Simulation summary

Formula; Symmetry; Case; Theory; Remark; Result; observed
orthorhombic Cu2NbO3; Pca2_1; -; r²SCAN; the magnetic order is undecided; "absolute DOS spin polarization at EF 58 %; E(lowest non-FM order) − E(FM) 0.0 meV per magnetic atom"; -
Mn2Co; I4/mmm; -; r²SCAN; -; "modulus of rigidity (G) 92 GPa; Young's modulus of elasticity 221 GPa"; -
MoBr3; Fddd; -; r2SCAN+U+rVV10; -; bulk elastic modulus 20 GPa; -
hexagonal thorium diboride; P6/mmm; -; r²SCAN; -; formation energy per atom -0.49 eV per atom; -
orthorhombic NiGe; Pnma; (011) surface, no spin; r²SCAN; -; surface energy γ 1.32 J/m^2; -
orthorhombic Rh2SiSe5; Pbam; -; r2SCAN+rVV10; -; formation energy per atom -0.57 eV per atom; -
monoclinic molybdenum pentoxide; C2/c; -; r2SCAN+U; -; volume per atom 15.1 Å^3/atom; -
monoclinic FeScRuO5; P2_1/c; -; r2SCAN+U; -; "largest local moment 3.69 Bohr magnetons; spontaneous magnetization 0.00 T; E(lowest non-FM order) − E(FM) -116 meV per magnetic atom"; -
triclinic AlCO4; P-1; -; r2SCAN+rVV10; -; volume per atom 12.1 Å^3/atom; -
trigonal LuMgTiH7; P-3; -; r2SCAN+rVV10; -; volume per atom 8.2 Å^3/atom; -
monoclinic Ti3CrC; P2/m; -; r²SCAN; -; "mass per unit volume 5.00 g/cm³; formation energy with respect to competing phases 72 meV per atom; energy of cohesion 5.41 eV per atom; total DOS at the Fermi energy 0.80 per eV per atom"; -
triclinic AcMnN2; P1; -; r²SCAN; -; formation energy per atom -1.05 eV per atom; -
monoclinic Nb5N4; Cm; -; r²SCAN; -; volume per atom 12.3 Å^3/atom; -
Ti2CO2; C2/m; -; r2SCAN+rVV10; -; theoretical band gap 0.53 eV; -
orthorhombic VNi2; Cmcm; -; r²SCAN; -; volume per atom 11.1 Å^3/atom; VNi2 (Immm): volume = 11.57 Å³/atom (diffraction)
hexagonal CoPd6B3; P6_3mc; -; r²SCAN; -; volume per atom 12.0 Å^3/atom; -
monoclinic Cs6MgSc4TiS12; P2/m; -; HSE; -; volume per atom 25.5 Å^3/atom; -
(010) monoclinic Ca2HfRuO6 surface; Cc; -; r²SCAN; -; valence band maximum below the vacuum level 4.65 eV; -
Ga2MoO6; P42/mnm; -; r2SCAN+U; -; formation energy per atom -1.99 eV per atom; -
(100) B2 strontium telluride surface; -; -; r2SCAN+rVV10; perhaps lowered by a distortion; surface energy γ 0.56 J/m^2; -
trigonal YMn3O5; P3m1; -; r²SCAN; -; bulk elastic modulus 146 GPa; -
Na2OsVO6; C2/m; (22-1) surface; r²SCAN; -; surface energy γ 0.81 J/m^2; -
tetragonal germanium; I4_1/a; -; r²SCAN; -; formation energy per atom 0.18 eV per atom; -
tetragonal Y2Mo2O7; I4_1/a; -; r2SCAN+U; -; "mass per unit volume 5.86 g/cm³; formation energy with respect to competing phases -24 meV per atom"; -